First-principles data

Task: estimate the DFT-PBE result for rhombohedral RhCo [No. 166] ((0001) plane strained biaxially by -3%).
Answer: mean atomic volume 12.2 Å^3/atom

Task: estimate the DFT-PBEsol result for CuAu-ordered Ga$_{2}$AsSb [No. 115].
Answer: mean atomic volume 25.8 Å^3/atom

Q: What does SevenNet-0 (machine-learned potential) give for tetragonal Ba$_{2}$SrSn$_{3}$O$_{9}$ [No. 123]?
A: The mean atomic volume is 14.4 Å^3/atom.

Q: What does EAM (force field) give for orthorhombic CoPtPdNi [No. 47]?
A: The mean atomic volume is 12.9 Å^3/atom.

Task: estimate the DFT-r2SCAN result for BaSr2Zr3O9 [P-3m1].
Answer: mean atomic volume 14.5 Å^3/atom

Task: estimate the MACE-MPA-0 (machine-learned potential) result for NiAs-type TiSe [P63/mmc].
Answer: mean atomic volume 17.3 Å^3/atom
Experimentally, it has a volume of 17.06 Å³/atom (diffraction).

Task: estimate the DFT-PBEsol result for cubic ScGa$_{3}$N$_{4}$ [No. 221] ((110) plane strained biaxially by +0.5%).
Answer: mean atomic volume 10.1 Å^3/atom

Q: What does DFT (LDA) give for alpha-CaF$_{2}$ ((111) plane strained biaxially by +1%)?
A: The mean atomic volume is 12.7 Å^3/atom.
In the lab, unstrained CaF2 (Fm-3m) shows a volume of 13.58 Å³/atom (diffraction).

Q: What does PBE+rVV10L give for hexagonal TaNbP$_{2}$ [No. 187]?
A: The mean atomic volume is 15.9 Å^3/atom.

Task: estimate the DFT (LDA) result for monoclinic MgZn$_{3}$O$_{4}$ [No. 8].
Answer: mean atomic volume 11.6 Å^3/atom

Q: What does DFT-PBEsol give for tetragonal Zr$_{3}$HfO$_{8}$ [No. 121]?
A: The mean atomic volume is 11.0 Å^3/atom.

Q: What does rigid-ion Morse (force field) give for TiGeO4 [Pnc2]?
A: The mean atomic volume is 9.9 Å^3/atom.

Q: What does PET-OMAD-S (machine-learned potential) give for tetragonal NaW$_{7}$ [No. 115] ((110) plane strained biaxially by +3%)?
A: The mean atomic volume is 16.5 Å^3/atom.

Q: What does DFT-PBEsol give for trigonal SrZn$_{2}$Sb$_{2}$ [No. 164]?
A: The mean atomic volume is 26.5 Å^3/atom.
As measured, it has a volume of 27.06 Å³/atom (diffraction).

Q: What does DFT-r2SCAN give for PbHg6S7 [R3m]?
A: The mean atomic volume is 27.3 Å^3/atom.

Task: estimate the DFT-PBE result for rhombohedral Zn$_{2}$HfSnO$_{6}$ [No. 146].
Answer: mean atomic volume 11.8 Å^3/atom